First-principles data

formula	space group	system	functional	remark	result	observed
MgO	-	-	PBE+D3(BJ)	-	K0 159 GPa	bulk modulus = 160 GPa (NaCl-type cubic, powder, 300 K, synchrotron XRD in diamond-anvil cell)
Al3BAs4	P-43m, no. 215	-	GGA-PBE	doubtful	static k value 12.6	-
ordered Cd0.625Hg0.125Zn0.25Se	P3m1, no. 156	+1% uniaxial strain along [0001]	GGA-PBE	-	total energy per atom referenced to zero strain 0.507 meV/atom; σ (uniaxial, tension positive) 0.651 GPa	-
GaBN2	P3m1, no. 156	+0.8% biaxial strain in the (0001) plane	r²SCAN	-	calculated minimum direct energy gap 3.486 eV	-
MgGaAlO4	Imma	-	DFT-LDA	doubtful: it includes the strain energy of another functional's geometry	formation enthalpy -2.89 eV/atom	-
MgZnBr4	P2/m	-	DFT-LDA	-	hole eff. mass (directional harmonic avg.) 1.093 m₀	-
GaAlP2	P3m1	+1.5% uniaxial strain along [11-20]	MS2	-	electron effective mass m* 0.39 m₀	-
Ga2LuAlO6	R3, no. 146	+2% uniaxial strain along [0001], other dimensions held	r²SCAN	-	calculated minimum direct energy gap 4.021 eV	-
ZrTa3Si8	Cm	-	GGA-PBEsol	-	density 7.888 g/cc; average nearest-neighbour interatomic distance 2.522 Å; lattice constant a 7.150 Å; length of lattice vector b 7.163 Å; cell parameter along the c axis 7.282 Å; lattice angle β of the conventional cell 104.2 degrees	-
ordered W0.5Mo0.5Se2	-	atomically thin sheet, +0.75% uniaxial strain in its plane, at right angles to a shortest lattice vector	HSEsol	-	conduction band minimum below the vacuum level 3.76 eV	-
Pt2Pd3RuSi3	Pm, no. 6	-1.5% uniaxial strain along [100]	GGA-PBEsol	-	density of states N(E) averaged over approximately EF ± 0.2 eV 0.405 states/eV per atom; total energy per atom referenced to zero strain 1.259 meV/atom; σ (uniaxial, tension positive) -1.903 GPa	-
Ru3RhAl4	P4/mmm, no. 123	P4/mmm order with 50% unlike pairs	r²SCAN	-	energy relative to the Im-3m ordering -3.686 meV/atom	-
BaSnTi2O6	Pmm2, no. 25	-	GGA-PBE	doubtful	hole eff. mass (directional harmonic avg.) 0.982 m₀	-
NbSi	Cmmm, no. 65	-	LDA+SOC	-	calculated VBM–CBM gap 0.00 eV	-
ordered Sn0.5Ge0.5O2	Pmn2_1, no. 31	+2% biaxial strain in the (010) plane	GGA-PBE	-	hole eff. mass (directional harmonic avg.) 3.113 m₀; mean biaxial stress (tension positive) 5.509 GPa	-
Sn2SSe	P4/mmm	-	GGA-PBEsol	-	formation enthalpy -0.44 eV/atom	-
TaNb3Se8	Cmmm	-	GGA-PBEsol	-	density of states N(E) averaged over approximately EF ± 0.4 eV 0.589 states/eV per atom	-
LiZn2InSe4	I-42m, no. 121	at 0.5 GPa	MACE-MPA-0+D3(BJ) (machine-learned potential)	-	atomic volume 23.8 A^3/atom	-
MnSe	P6_3/mmc, no. 194	-	MS2	not the ground state; doubtful	atomic volume 20.1 A^3/atom	MnSe (P63mc): volume = 24.70 Å³/atom (diffraction)
NaCr8O13	R-3	-	r²SCAN	-	largest atomic spin magnetic moment 2.820 μB	-
ordered In0.5Ga0.5Sb	P3m1, no. 156	-2% uniaxial strain along [1-100]	GGA-PBE	-	total energy per atom referenced to zero strain 2.472 meV/atom; σ (uniaxial, tension positive) -1.176 GPa	-
A15 Cr3Si	-	-	GGA-PBE	-	lattice constant a 4.511 Å; density 6.662 g/cc; average nearest-neighbour interatomic distance 2.322 Å	a = 4.564 Å (A15, X-ray diffraction), density = 6.52 g/cm³ (A15, pycnometric)
PbSrTi2O6	P4mm, no. 99	-3% uniaxial strain along [110]	PET-OMat-S (machine-learned potential)	doubtful: it relaxed to a cell whose proportions differ from the given one's by over 8%	total energy per atom referenced to zero strain 4.212 meV/atom; σ (uniaxial, tension positive) -2.287 GPa	-
In2Sn5	C2/m, no. 12	-1% uniaxial strain along [100]	GGA-PBE	-	density of states N(E) averaged over approximately EF ± 0.2 eV 0.529 states/eV per atom	-
ordered Ba0.5Sr0.5HfO3	P4/mmm, no. 123	at 12 GPa	DFT-LDA	-	lattice constant a 4.018 Å; cell parameter along the c axis 8.034 Å; density 8.680 g/cc; average nearest-neighbour interatomic distance 2.166 Å; avg. NN distance at the Hf site (6 neighbors) 2.009 Å	-
TiMo3N4	P-3m1	+1% biaxial strain in the (0001) plane	SevenNet-l3i5 (machine-learned potential)	-	atomic volume 10.3 A^3/atom	-
TiCo6Ge6	P6/mmm	-	MACE-MPA-0 (machine-learned potential)	-	atomic volume 13.1 A^3/atom	-
InGa2AlO6	R3	+1% biaxial strain in the (0001) plane	GGA-PBE	-	ε⊥ (normal to the (0001) plane) -0.683 %	-
CoCu2Ni	Cm, no. 8	-	GGA-PBE	-	density of states N(E) averaged over approximately EF ± 0.2 eV 0.913 states/eV per atom; average Fermi velocity 2.643 10⁵ m/s; near-EF spin polarization -61.81 %; largest atomic spin magnetic moment 1.596 μB	-
IrPt	Pm-3m, no. 221	-	GGA-PBEsol	-	density of states N(E) averaged over approximately EF ± 0.2 eV 1.507 states/eV per atom; average Fermi velocity 3.592 10⁵ m/s	-
AgCu2Bi	F-43m, no. 216	on the lattice of AgCu2Sn	PET-OMat-S (machine-learned potential)	without LO-TO splitting	highest Γ-point phonon frequency 147 cm^-1	-
Mn5SbO12	C2/m, no. 12	+1.2% biaxial strain in the (001) plane	PBE+D3(BJ)	-	largest atomic spin magnetic moment 2.871 μB; total energy per atom referenced to zero strain 3.544 meV/atom; mean biaxial stress (tension positive) 4.291 GPa	-